[PET-OMAD-S (machine-learned potential)] beta-F₂Pb, under 20 GPa pressure: volume = 14.3 Å³ per atom [observed: F2Pb (Fm-3m) at ambient pressure: volume 17.46 Å³/atom (diffraction)]
[BKS (force field)] β-cristobalite O₂Si (I4̄2d) (remark: doubtful): volume = 16.9 Å³ per atom [observed: O2Si (P3121): volume 12.56 Å³/atom (diffraction)]
[LDA] SnSi5 (I-4m2) (remark: doubtful: the gap is so narrow that the bands may be inverted): hole mass (harmonic mean over directions) = 0.193 m_e
[r²SCAN] hexagonal La2O2S (P-3m1), +2.4% biaxial strain in the (0001) plane: volume = 20.3 Å³ per atom [observed: unstrained La2O2S (P-3m1): volume 19.70 Å³/atom (diffraction)]